At the PET-OMat-S (machine-learned potential) level, NbNi₂Ga [P4/mmm] shows a G_VRH of 69.93 GPa, an isotropic Young's modulus in the Voigt–Reuss–Hill (VRH) scheme of 184.9 GPa, a c11 of 236.0 GPa, a c12 of 143.5 GPa, a c13 of 144.7 GPa and a c33 of 219.9 GPa.
According to BLYP, Al2NP [R3m] has a G_VRH of 56.79 GPa, an isotropic Young's modulus in the Voigt–Reuss–Hill (VRH) scheme of 142.8 GPa, a c11 of 166.2 GPa, a c12 of 63.07 GPa, a c13 of 45.10 GPa and a c33 of 251.6 GPa.
At the PW91 level, cubic calcium titanate [Pm3̄m] shows a G_VRH of 104.5 GPa, an isotropic Young's modulus in the Voigt–Reuss–Hill (VRH) scheme of 261.9 GPa, a c11 of 335.6 GPa, a c12 of 97.32 GPa and a c44 of 95.73 GPa. Experiment gives CaTiO3 (perovskite, Pnma) a shear modulus of 104 GPa.
According to SevenNet-l3i5+D3(BJ) (machine-learned potential), ScGaMgO4 [R3m] has a G_VRH of 62.83 GPa, an isotropic Young's modulus in the Voigt–Reuss–Hill (VRH) scheme of 166.2 GPa, a c11 of 239.7 GPa, a c12 of 127.0 GPa, a c13 of 110.2 GPa and a c33 of 234.9 GPa.
According to PET-OMat-S (machine-learned potential), Na₂VF₆ [P3̄1m] has a G_VRH of 22.42 GPa, an isotropic Young's modulus in the Voigt–Reuss–Hill (VRH) scheme of 57.09 GPa, a total energy with respect to the P3̄m1 structure of -59.12 meV atom⁻¹, an isotropic Poisson ratio (VRH) of 0.274, an isotropic aggregate VP of 4.978 km/s and a polycrystalline transverse sound velocity of 2.779 km/s.
At the PET-OMAD-S (machine-learned potential) level, SrGeTeS₆ [P3̄1c] shows a G_VRH of 17.97 GPa, an isotropic Young's modulus in the Voigt–Reuss–Hill (VRH) scheme of 48.07 GPa, a frequency of the highest optical mode at Γ in the computed cell of 366.6 cm^-1, an energy difference ΔE with respect to the P312 ordered configuration of -0.027 meV atom⁻¹, an isotropic Poisson ratio (VRH) of 0.338 and an isotropic aggregate VP of 4.497 km/s.
According to PBE, ordered ZnSn₀.₅Ge₀.₅O₃ [R3] has a G_VRH of 82.19 GPa, an isotropic Young's modulus in the Voigt–Reuss–Hill (VRH) scheme of 213.9 GPa, a c11 of 321.8 GPa, a c12 of 143.0 GPa and a c13 of 109.3 GPa.
At the PBEsol level, In2ScGaO6 [P-6m2] (on the lattice of In2ScAlO6) shows a G_VRH of 68.60 GPa, an isotropic Young's modulus in the Voigt–Reuss–Hill (VRH) scheme of 184.2 GPa, a c11 of 290.7 GPa, a c12 of 183.0 GPa and a c13 of 130.6 GPa.
According to r2SCAN, wurtzite cadmium oxide has a G_VRH of 15.38 GPa, an isotropic Young's modulus in the Voigt–Reuss–Hill (VRH) scheme of 43.93 GPa, a c11 of 141.5 GPa, a c12 of 110.3 GPa and a c13 of 93.93 GPa.
According to EAM (force field), W₃Ta₅ [Cmm2] has a G_VRH of 92.13 GPa, an isotropic Young's modulus in the Voigt–Reuss–Hill (VRH) scheme of 243.8 GPa, an isotropic Poisson ratio (VRH) of 0.323, an isotropic aggregate VP of 4.467 km/s, a polycrystalline transverse sound velocity of 2.282 km/s and an elastic-constant Debye temperature TD of 295.5 K.
At the LDA level, rock-salt sodium fluoride [Fm3̄m] shows a G_VRH of 37.06 GPa, an isotropic Young's modulus in the Voigt–Reuss–Hill (VRH) scheme of 92.57 GPa, a c11 of 134.8 GPa, a c12 of 24.77 GPa and a c44 of 28.32 GPa. As measured, NaF (Fm-3m) has a shear modulus of 31 GPa (rocksalt), a Young's modulus of 77 GPa (cubic, 293 K, polycrystal average from single-crystal data), a C11 of 96.3 GPa (300 K), a C12 of 23.8 GPa (NaCl type, single crystal, 300 K) and a C44 of 28 GPa (villiaumite, single crystal, 298 K).
According to SevenNet-0 (machine-learned potential), copper (Cu) [Fm3̄m] has a G_VRH of 37.86 GPa, an isotropic Young's modulus in the Voigt–Reuss–Hill (VRH) scheme of 104.4 GPa, a c11 of 175.8 GPa, a c12 of 126.6 GPa, a c44 of 50.51 GPa and an isotropic Poisson ratio (VRH) of 0.378. Experimentally, Cu (Fm-3m) has a shear modulus of 46 GPa (298 K, annealed), a Young's modulus of 124 GPa (bulk), a C11 of 168.3 GPa (fcc), a C12 of 123 GPa (fcc, single crystal, 298 K), a C44 of 75.4 GPa (single crystal, 298 K, adiabatic) and a Poisson's ratio of 0.33 (polycrystal, cast).
At the PET-OMat-S (machine-learned potential) level, NbCo [Pm-3m] shows a G_VRH of 45.08 GPa, an isotropic Young's modulus in the Voigt–Reuss–Hill (VRH) scheme of 124.7 GPa, a c11 of 218.5 GPa, a c12 of 156.1 GPa, a c44 of 57.66 GPa and an isotropic Poisson ratio (VRH) of 0.383.
At the PET-MAD-S 1.6 (machine-learned potential) level, ordered LiIn₀.₅Al₀.₅Te₂ [I4̄] shows a G_VRH of 12.63 GPa, an isotropic Young's modulus in the Voigt–Reuss–Hill (VRH) scheme of 32.70 GPa, a c11 of 35.76 GPa, a c12 of 19.04 GPa, a c13 of 22.73 GPa and a c33 of 39.37 GPa.
According to PBE, wurtzite magnesium selenide [P6₃mc] has a G_VRH of 15.86 GPa, an isotropic Young's modulus in the Voigt–Reuss–Hill (VRH) scheme of 42.61 GPa, a c11 of 68.41 GPa, a c12 of 37.54 GPa and a c13 of 31.85 GPa.
According to PBEsol, cesium manganese fluoride (CsMnF₃) [Pm3̄m] (on the lattice of RbMnF3) has a G_VRH of 36.93 GPa, an isotropic Young's modulus in the Voigt–Reuss–Hill (VRH) scheme of 97.34 GPa, a largest on-site spin moment of 4.097 μB, an isotropic Poisson ratio (VRH) of 0.318, an isotropic aggregate VP of 5.034 km/s and a polycrystalline transverse sound velocity of 2.600 km/s. Experiment gives unstrained CsMnF3 (Pm-3m) an ordered moment of 4.77 μB (for Mn, 10 K, neutron powder diffraction).
According to GFN1-xTB (tight binding), GaAs [R-3m] has a G_VRH of 25.72 GPa, an isotropic Young's modulus in the Voigt–Reuss–Hill (VRH) scheme of 65.83 GPa, a c11 of 74.51 GPa, a c12 of 27.99 GPa, a c13 of 32.29 GPa and a c33 of 129.6 GPa. When GaAs (F-43m) is measured, the shear modulus is 46.6 GPa and the Young's modulus is 119 GPa (single crystal).
At the PET-MAD-S 1.6 (machine-learned potential) level, wurtzite mercury sulfide [P6₃mc] shows a G_VRH of 12.83 GPa, an isotropic Young's modulus in the Voigt–Reuss–Hill (VRH) scheme of 35.66 GPa, a c11 of 72.07 GPa, a c12 of 48.67 GPa, a c13 of 39.64 GPa and a c33 of 86.59 GPa.
According to rVV10, TiGaCl6 [R3] has a G_VRH of 10.49 GPa, an isotropic Young's modulus in the Voigt–Reuss–Hill (VRH) scheme of 26.90 GPa, a c11 of 51.92 GPa, a c12 of 22.81 GPa, a c13 of 5.61 GPa and a c33 of 28.44 GPa.
At the SevenNet-l3i5 (machine-learned potential) level, InBSb2 [R3m] shows a G_VRH of 14.40 GPa, an isotropic Young's modulus in the Voigt–Reuss–Hill (VRH) scheme of 38.90 GPa, a c11 of 54.68 GPa, a c12 of 23.62 GPa, a c13 of 49.44 GPa and a c33 of 100.2 GPa.
At the r2SCAN+D3(BJ) level, tin tetrachloride (SnCl₄) [P4̄3m] shows a G_VRH of 5.10 GPa, an isotropic Young's modulus in the Voigt–Reuss–Hill (VRH) scheme of 12.43 GPa, a c11 of 12.74 GPa, a c12 of 4.66 GPa and a c44 of 5.97 GPa.
At the PET-OMAD-S (machine-learned potential) level, TaNb2CN2 [Immm] shows a G_VRH of 152.7 GPa and an isotropic Young's modulus in the Voigt–Reuss–Hill (VRH) scheme of 390.0 GPa.
According to PET-OMat-S (machine-learned potential), CaMnBi₂ [I4̄m2] has a G_VRH of 17.66 GPa, an isotropic Young's modulus in the Voigt–Reuss–Hill (VRH) scheme of 46.19 GPa, a c11 of 71.38 GPa, a c12 of 34.19 GPa, a c13 of 25.15 GPa and a c33 of 54.38 GPa.
According to PET-OMat-S (machine-learned potential), CaMnPb₂ [I4/mmm] (remark: not the ground state) has a G_VRH of 8.11 GPa, an isotropic Young's modulus in the Voigt–Reuss–Hill (VRH) scheme of 22.47 GPa, a c11 of 65.23 GPa, a c12 of 29.64 GPa, a c13 of 19.86 GPa and a c33 of 38.43 GPa.
According to PET-OMat-S (machine-learned potential), ordered Hf₀.₅Ti₀.₅N [P6̄m2] has a G_VRH of 127.5 GPa, an isotropic Young's modulus in the Voigt–Reuss–Hill (VRH) scheme of 325.6 GPa, a c11 of 447.0 GPa, a c12 of 146.9 GPa, a c13 of 117.5 GPa and a c33 of 535.9 GPa.
At the EAM (force field) level, Co2AgTi [P-6m2] shows a G_VRH of 46.93 GPa, an isotropic Young's modulus in the Voigt–Reuss–Hill (VRH) scheme of 126.1 GPa, a c11 of 202.4 GPa, a c12 of 118.5 GPa, a c13 of 87.17 GPa and a c33 of 219.2 GPa.
According to PET-OMat-S (machine-learned potential), Cu2SSe [R-3m] has a G_VRH of 36.63 GPa, an isotropic Young's modulus in the Voigt–Reuss–Hill (VRH) scheme of 97.48 GPa, a frequency of the highest optical mode at Γ in the computed cell of 263.5 cm^-1, an isotropic Poisson ratio (VRH) of 0.331, an isotropic aggregate VP of 4.780 km/s and a polycrystalline transverse sound velocity of 2.404 km/s.
At the r2SCAN level, BaCd2P2 [P-3m1] shows a G_VRH of 34.88 GPa, an isotropic Young's modulus in the Voigt–Reuss–Hill (VRH) scheme of 86.82 GPa, a c11 of 109.0 GPa, a c12 of 31.61 GPa and a c13 of 31.98 GPa.
At the MACE-MPA-0 (machine-learned potential) level, CoCu [C2/m] shows a G_VRH of 69.01 GPa, an isotropic Young's modulus in the Voigt–Reuss–Hill (VRH) scheme of 180.7 GPa, an isotropic Poisson ratio (VRH) of 0.309, an isotropic aggregate VP of 5.302 km/s, a polycrystalline transverse sound velocity of 2.788 km/s and an elastic-constant Debye temperature TD of 411.8 K.
At the PET-OMat-S+D3(BJ) (machine-learned potential) level, Lu₂HgS₄ [Fd3̄m] shows a G_VRH of 25.15 GPa, an isotropic Young's modulus in the Voigt–Reuss–Hill (VRH) scheme of 67.47 GPa, a c11 of 88.56 GPa, a c12 of 61.87 GPa, a c44 of 38.40 GPa and an isotropic Poisson ratio (VRH) of 0.341.
At the PET-OMat-S (machine-learned potential) level, KSnAsCl₂ [P6̄m2] shows a G_VRH of 5.98 GPa, an isotropic Young's modulus in the Voigt–Reuss–Hill (VRH) scheme of 16.10 GPa, a c11 of 23.72 GPa, a c12 of 16.99 GPa, a c13 of 8.47 GPa and a c33 of 42.87 GPa.
At the SevenNet-0 (machine-learned potential) level, TaSiC₂ [P3m1] shows a G_VRH of 67.95 GPa, an isotropic Young's modulus in the Voigt–Reuss–Hill (VRH) scheme of 183.3 GPa, a c11 of 314.4 GPa, a c12 of 151.2 GPa, a c13 of 154.4 GPa and a c33 of 276.4 GPa.